DFT-PBEsol predicts that CrVO4-type ferric phosphate (remark: not the ground state) has a theoretical density of 3.875 g/cc, an average nearest-neighbor distance ⟨d$_{NN}$⟩ of 1.603 Å, an a-axis lattice constant of 5.269 Å, a unit-cell edge length b of 7.808 Å, a c of 6.283 Å and a mean Fe-site bond distance (CN = 6) of 2.029 Å. In experiments on it, the density is 3.84 g/cm³ (FePO4-II (high-pressure phase)) and a = 5.231, b = 7.774, c = 6.333 Å (neutron powder diffraction, on the paper's own axes).

DFT-PBEsol predicts that NbRu (No. 65) has a theoretical density of 10.45 g/cc, an average nearest-neighbor distance ⟨d$_{NN}$⟩ of 2.640 Å, an a-axis lattice constant of 3.256 Å, a unit-cell edge length b of 4.555 Å, a c of 4.157 Å and a minimum nearest-neighbour distance for Ru of 2.640 Å.

DFT-PBEsol predicts that W3Ti2 (I4/mmm) has a theoretical density of 13.59 g/cc, an average nearest-neighbor distance ⟨d$_{NN}$⟩ of 2.704 Å, an a-axis lattice constant of 3.150 Å, a c of 15.95 Å and a mean Ti-site bond distance (CN = 8) of 2.772 Å.

DFT-PBEsol gives InGa$_2$As$_2$P (No. 156) a theoretical density of 5.108 g/cc, an average nearest-neighbor distance ⟨d$_{NN}$⟩ of 2.453 Å, an a-axis lattice constant of 4.034 Å, a c of 20.08 Å and a mean Ga-site bond distance (CN = 4) of 2.447 Å.

DFT-PBE predicts that aluminum oxide (No. 62) has a theoretical density of 4.027 g/cc, an average nearest-neighbor distance ⟨d$_{NN}$⟩ of 1.881 Å, an a-axis lattice constant of 6.972 Å, a unit-cell edge length b of 2.693 Å, a c of 8.955 Å and a mean Al-site bond distance (CN = 7) of 2.039 Å. In the lab, Al2O3 (hexagonal, R-3c) shows a density of 4 g/cm³.

DFT-PBEsol predicts that CsKSn$_2$Cl$_6$ (No. 123) has a theoretical density of 3.115 g/cc, an average nearest-neighbor distance ⟨d$_{NN}$⟩ of 2.965 Å, an a-axis lattice constant of 5.488 Å, a c of 11.01 Å and a mean Cl-site bond distance (CN = 2) of 2.748 Å.

DFT-PBEsol predicts that ZrSi$_3$C$_2$Ge$_2$ (No. 8) has a theoretical density of 4.876 g/cc, an average nearest-neighbor distance ⟨d$_{NN}$⟩ of 2.075 Å, an a-axis lattice constant of 10.12 Å, a unit-cell edge length b of 3.050 Å, a c of 7.713 Å and a β angle of the conventional unit cell of 99.39 °.

DFT-PBE gives W$_4$CoP (No. 124) a theoretical density of 16.12 g/cc, an average nearest-neighbor distance ⟨d$_{NN}$⟩ of 2.499 Å, an a-axis lattice constant of 5.877 Å, a c of 4.924 Å and a mean W-site bond distance (CN = 15) of 2.895 Å.

DFT-PBEsol gives TiCo2Be (Fm-3m) (+1.5% biaxial strain in the (110) plane) a theoretical density of 6.793 g/cc, an average nearest-neighbor distance ⟨d$_{NN}$⟩ of 2.380 Å, a distance from cobalt to the closest atom in its first coordination shell of 2.378 Å, a longest Co–X distance (X = first-shell neighbor) of 2.428 Å and a relative change in the (110) interplanar spacing of -1.128 %.

DFT-PBEsol predicts that MgZn$_4$S$_5$ (No. 160) has a theoretical density of 3.734 g/cc, an average nearest-neighbor distance ⟨d$_{NN}$⟩ of 2.328 Å, an a-axis lattice constant of 3.823 Å, a c of 47.02 Å and a mean S-site bond distance (CN = 4) of 2.345 Å.

DFT-PBE gives LiBiSe$_2$ (No. 166) a theoretical density of 6.317 g/cc, an average nearest-neighbor distance ⟨d$_{NN}$⟩ of 2.880 Å, an a-axis lattice constant of 4.140 Å, a c of 19.86 Å and a mean Li-site bond distance (CN = 6) of 2.851 Å.

DFT (r2SCAN) predicts that tin (No. 221) has a theoretical density of 6.883 g/cc, an average nearest-neighbor distance ⟨d$_{NN}$⟩ of 3.059 Å, an a-axis lattice constant of 3.059 Å and a mean Sn-site bond distance (CN = 6) of 3.059 Å. In experiments on Sn (body-centred tetragonal, I41/amd), the density is 7.28 g/cm³.

DFT-PBEsol gives Fe$_4$Co$_3$Pd (No. 229) a theoretical density of 9.013 g/cc, an average nearest-neighbor distance ⟨d$_{NN}$⟩ of 2.475 Å, an a-axis lattice constant of 5.715 Å and a mean Pd-site bond distance (CN = 8) of 2.475 Å.

PBE+D3(BJ) gives AuAgO8I2 (R3m) a theoretical density of 3.001 g/cc, an average nearest-neighbor distance ⟨d$_{NN}$⟩ of 1.881 Å, an a-axis lattice constant of 6.704 Å, a c of 29.28 Å and a mean I-site bond distance (CN = 4) of 1.831 Å.

DFT-PBEsol gives Ti$_2$N$_2$O (No. 36) a theoretical density of 2.858 g/cc, an average nearest-neighbor distance ⟨d$_{NN}$⟩ of 1.841 Å, an a-axis lattice constant of 10.01 Å, a unit-cell edge length b of 5.981 Å, a c of 5.423 Å and a mean Ti-site bond distance (CN = 4) of 1.878 Å.

DFT (r2SCAN) predicts that Si$_2$CO$_6$ (No. 21) has a theoretical density of 2.626 g/cc, an average nearest-neighbor distance ⟨d$_{NN}$⟩ of 1.477 Å, an a-axis lattice constant of 4.884 Å, a unit-cell edge length b of 8.105 Å, a c of 5.244 Å and a mean C-site bond distance (CN = 4) of 1.375 Å.

DFT-PBE gives magnesium fluoride (No. 74) (Imma symmetry before relaxation) a theoretical density of 1.852 g/cc, an average nearest-neighbor distance ⟨d$_{NN}$⟩ of 1.923 Å, an a-axis lattice constant of 3.905 Å, a unit-cell edge length b of 6.386 Å, a c of 8.961 Å and a minimum nearest-neighbour distance for Mg of 1.882 Å. Experiment gives MgF2 (sellaite, P42/mnm) a density of 3.148 g/cm³ (artificial material).

DFT-PBEsol predicts that SiGe (No. 119) has a theoretical density of 5.025 g/cc, an average nearest-neighbor distance ⟨d$_{NN}$⟩ of 2.554 Å, an a-axis lattice constant of 4.919 Å, a c of 2.751 Å and a mean Si-site bond distance (CN = 6) of 2.619 Å.

DFT (r2SCAN) gives CsAlSTe (No. 25) a theoretical density of 3.718 g/cc, an average nearest-neighbor distance ⟨d$_{NN}$⟩ of 2.664 Å, an a-axis lattice constant of 3.925 Å, a unit-cell edge length b of 4.290 Å, a c of 8.477 Å and a mean Cs-site bond distance (CN = 4) of 3.518 Å.

DFT-PBEsol gives SC16 aluminum arsenide a theoretical density of 4.038 g/cc, an average nearest-neighbor distance ⟨d$_{NN}$⟩ of 2.428 Å, an a-axis lattice constant of 6.947 Å and a mean As-site bond distance (CN = 4) of 2.485 Å. Experiment gives AlAs (zincblende, F-43m) a density of 3.717 g/cm³ (300 K).

DFT-PBEsol gives yttrium indium oxide (No. 161) a theoretical density of 6.186 g/cc, an average nearest-neighbor distance ⟨d$_{NN}$⟩ of 2.154 Å, an a-axis lattice constant of 5.633 Å, a c of 14.75 Å and a mean Y-site bond distance (CN = 6) of 2.277 Å.

DFT-PBEsol predicts that Co2Mn (I4/mcm) has a theoretical density of 8.887 g/cc, an average nearest-neighbor distance ⟨d$_{NN}$⟩ of 2.199 Å, an a-axis lattice constant of 5.525 Å, a c of 4.231 Å and a mean Mn-site bond distance (CN = 10) of 2.321 Å.

DFT (r2SCAN) predicts that Nb2CrN3 (P-6m2) has a theoretical density of 7.747 g/cc, an average nearest-neighbor distance ⟨d$_{NN}$⟩ of 2.155 Å, an a-axis lattice constant of 2.892 Å, a c of 16.57 Å and a mean Cr-site bond distance (CN = 6) of 2.089 Å.

DFT-PBE predicts that LiCaF$_3$ (No. 221) has a theoretical density of 3.246 g/cc, an average nearest-neighbor distance ⟨d$_{NN}$⟩ of 2.036 Å, an a-axis lattice constant of 3.761 Å and a mean Ca-site bond distance (CN = 12) of 2.659 Å.

DFT-PBEsol gives Hf$_3$Al$_3$C$_5$ (No. 194) a theoretical density of 8.647 g/cc, an average nearest-neighbor distance ⟨d$_{NN}$⟩ of 2.126 Å, an a-axis lattice constant of 3.314 Å, a c of 27.32 Å and a mean Hf-site bond distance (CN = 6) of 2.353 Å.

DFT-PBE gives copper antimony disulfide (No. 160) a theoretical density of 4.607 g/cc, an average nearest-neighbor distance ⟨d$_{NN}$⟩ of 2.385 Å, an a-axis lattice constant of 3.797 Å and an average first-shell bond length around the S site of 2.262 Å. In the lab, CuSbS2 (chalcostibite, Pnma) shows a density of 4.95 g/cm³.

DFT-PBE gives Rb$_2$Ge$_2$H$_5$Br (No. 123) a theoretical density of 3.498 g/cc, an average nearest-neighbor distance ⟨d$_{NN}$⟩ of 2.351 Å, an a-axis lattice constant of 4.399 Å, a c of 9.842 Å and a mean Ge-site bond distance (CN = 5) of 2.137 Å.

DFT-PBE gives zirconium diselenide (No. 225) a theoretical density of 5.768 g/cc, an average nearest-neighbor distance ⟨d$_{NN}$⟩ of 2.856 Å, an a-axis lattice constant of 6.596 Å and a mean Se-site bond distance (CN = 4) of 2.856 Å. Measurements on ZrSe2 (P-3m1) find a density of 5.47 g/cm³.

DFT (LDA) gives TaVS$_5$ (No. 6) a theoretical density of 4.807 g/cc, an average nearest-neighbor distance ⟨d$_{NN}$⟩ of 2.269 Å, an a-axis lattice constant of 4.530 Å, a unit-cell edge length b of 4.114 Å, a c of 7.274 Å and a β angle of the conventional unit cell of 91.81 °.

DFT-PBEsol predicts that PbSrNF (R3m) has a theoretical density of 6.841 g/cc, an average nearest-neighbor distance ⟨d$_{NN}$⟩ of 2.424 Å, an a-axis lattice constant of 3.638 Å, a c of 20.83 Å and a mean Pb-site bond distance (CN = 3) of 2.457 Å.

DFT-PBEsol gives monoclinic GaAlO$_3$ a theoretical density of 4.758 g/cc, an average nearest-neighbor distance ⟨d$_{NN}$⟩ of 1.808 Å, an a-axis lattice constant of 12.11 Å, a unit-cell edge length b of 3.000 Å, a c of 5.718 Å and a β angle of the conventional unit cell of 103.5 °.

DFT-PBEsol gives RuIrCo2 (P4/mmm) a theoretical density of 14.29 g/cc, an average nearest-neighbor distance ⟨d$_{NN}$⟩ of 2.553 Å, an a-axis lattice constant of 3.668 Å, a c of 3.552 Å and a mean Ru-site bond distance (CN = 12) of 2.567 Å.